| crystal | symmetry | experiment | functional | result |
|---|---|---|---|---|
| BaSnS3 | Pnma | BaSnS3 (monoclinic): density = 4.14 g/cm³ (experimental) | HSEsol | computed Eg (direct) 1.92 eV; computed Eg^SOC 1.66 eV; crystal density 4.91 g/cm³; energy relative to the most stable decomposition products -5 meV atom⁻¹ |
| orthorhombic YNiO3 perovskite | - | - | r2SCAN | crystal density 6.18 g/cm³; energy relative to the most stable decomposition products -52 meV atom⁻¹ |
| NbCoH3 | Cmcm | - | r2SCAN | crystal density 7.23 g/cm³; energy relative to the most stable decomposition products 29 meV atom⁻¹; energy of cohesion 3.77 eV atom⁻¹; N(EF) 0.34 per eV per atom |
| Li2CoO3 | C2/m | - | r2SCAN | E_f -1.75 eV atom⁻¹ |
| AgFe3O6 | C2/m | - | r2SCAN+U | highest magnetic moment on any atom 3.95 μB; volume magnetization μ0M 0.28 T; E(lowest non-FM order) − E(FM) -15 meV per magnetic atom |
| Ag2HgO2 | P43212 | volume = 16.05 Å³/atom (diffraction) | PBE | average volume per atom 17.3 Å³/atom |
| Rb3YF6 | Fm-3m | - | PBE | total magnetic moment per atom 0.00 Bohr magnetons per atom |
| Sr3MnTc2O8 | Pmc21 | - | r2SCAN+U | E_f -2.51 eV atom⁻¹ |
| Sc2Mg3Ni4Al7 | Cm | - | r2SCAN | average volume per atom 16.0 Å³/atom |
| Mn3Pd2F10 | P-421m | - | r2SCAN+U | total magnetic moment per atom 0.00 Bohr magnetons per atom |
| USeS | Pnma | - | r2SCAN | crystal density 8.66 g/cm³; energy relative to the most stable decomposition products -28 meV atom⁻¹; energy of cohesion 5.38 eV atom⁻¹; N(EF) 0.02 per eV per atom |
| MnRuO4 | Cmmm | - | r2SCAN+U | total magnetic moment per atom 0.17 Bohr magnetons per atom |